DFT-PBEsol run on Sc2Sb2SeTe5 (Cm), (010) surface, 8.0 Å film finished: ionization energy = 4.87 eV
DFT-PBEsol run on A-type scandium(III) oxide(11-20) surface, 10.1 Å thick layer finished: ionization energy = 4.91 eV
DFT-PBE run on zirconium orthosilicate(110) surface (I41/amd), 4.7 Å thick layer finished: ionization energy = 7.77 eV
DFT-PBE run on galena (lead sulphide) (Fm-3m), (110) face, 8.5 Å thick layer finished: ionization energy = 4.66 eV; vs lab value: PbS (Fm-3m): ionisation energy 5 eV (photoemission threshold)
PBE+D3(BJ) run on β-trisilicon tetranitride(0001) surface (P63/m), 5.8 Å thick layer finished: ionization energy = 6.39 eV
PBEsol0 run on SiGe(11-20) surface (P3m1), 6.0 Å thick hydrogen-passivated film finished: ionization energy = 5.50 eV
DFT-PBE run on stishovite (silicon dioxide), (001) face, 4.0 Å thick layer finished: ionization energy = 7.01 eV; vs lab value: SiO2 (amorphous): ionisation energy 9.4 eV
DFT-r2SCAN run on Sr3As4 (Fdd2), (010) surface, 8.9 Å film finished: ionization energy = 3.38 eV
DFT-PBE run on wurtzite gallium(III) arsenide(10-10) surface, 6.9 Å thick layer finished: ionization energy = 4.91 eV; vs lab value: GaAs (F-43m): ionisation energy 5.56 eV
DFT-r2SCAN run on WTaO4(100) surface (P-421m), 9.9 Å thick layer finished: ionization energy = 5.03 eV
DFT-PBEsol run on Ga3P2Sb(11-20) surface (P3m1), 6.0 Å thick layer finished: ionization energy = 5.11 eV
DFT-r2SCAN run on InGaMgO4(11-20) surface (R3m), 5.0 Å thick layer finished: ionization energy = 6.03 eV
DFT (LDA) run on LaSO(110) surface (Cmce), 5.4 Å thick layer finished: ionization energy = 4.01 eV
HSE06@PBE run on CuPt-type InGaP2(11-20) surface, 8.0 Å thick layer finished: ionization energy = 5.70 eV
HSE06@PBE run on PbCl2-type calcium difluoride(010) surface, 7.1 Å thick layer finished: ionization energy = 9.66 eV; vs lab value: CaF2 (Fm-3m): ionisation energy 11.96 eV (printed as work function, Fermi energy plus half the gap)
DFT-r2SCAN run on stannite copper cadmium germanium selenide(100) surface (I-42m), 14.3 Å thick layer finished: ionization energy = 5.82 eV
DFT-PBE run on orthorhombic magnesium silicon nitride(100) surface (Pna21), 8.0 Å thick layer finished: ionization energy = 4.78 eV
HSE06@PBE run on Ge2SSe (P21/m), sheet, 1 layer finished: ionization energy = 4.82 eV; vs lab value: Ge2SSe (alloy, Pnma): ionisation energy 5.6 eV (XPS)
PBE+D3(BJ) run on lithium aluminum disulfide(11-20) surface (R3m), 9.5 Å thick layer finished: ionization energy = 6.06 eV
LDA+U run on TiO2 (Pnma), (001) surface, 4.5 Å film finished: ionization energy = 6.38 eV; vs lab value: TiO2 (P42/mnm): ionisation energy 7.57 eV (single crystal, (001) face, UPS work function plus XPS valence-band edge)
PBE+D3 run on barium tin tetrafluoride (P4/nmm), sheet, 2 ML finished: ionization energy = 5.44 eV
DFT (LDA) run on SnSi2Ge3(100) surface (I-4m2), 4.1 Å thick hydrogen-passivated film finished: ionization energy = 4.58 eV
r2SCAN+D3(BJ) run on In2GaAlSb4(010) surface (Cm), 6.8 Å thick layer finished: ionization energy = 4.89 eV
DFT-r2SCAN run on TiSnO4(100) surface (I-4m2), 5.7 Å thick layer finished: ionization energy = 6.59 eV
DFT-PBEsol run on Mg2SnS3 (P-3m1), (10-10) surface, 13.1 Å film finished: ionization energy = 4.13 eV
DFT (LDA) run on SnGeO4, (100) film, thickness ≈ 10 Å, indexed as {110} in the underlying tetragonal cell finished: ionization energy = 8.06 eV
DFT-PBEsol run on rock-salt CsCl (Fm-3m), (110) surface, 14.6 Å film finished: ionization energy = 5.53 eV; vs lab value: CsCl (Pm-3m): ionisation energy 7.71 eV (photoelectric threshold)
r2SCAN+rVV10 run on LaYGeI2 (R3m), sheet, 2 layers (remark: doubtful) finished: ionization energy = 5.00 eV
HSE06@PBE run on MgCd3S2Se2(010) surface (Cm), 8.4 Å thick layer finished: ionization energy = 6.60 eV
PBE+rVV10L run on α-lead difluoride(010) surface (Pnma), 7.7 Å thick layer finished: ionization energy = 6.58 eV
DFT (LDA) run on monoclinic KO3Cl(010) surface, 11.2 Å thick layer finished: ionization energy = 6.94 eV
HSE06@PBE run on boron nitride (P-6m2), sheet, 2 ML (remark: doubtful) finished: ionization energy = 6.68 eV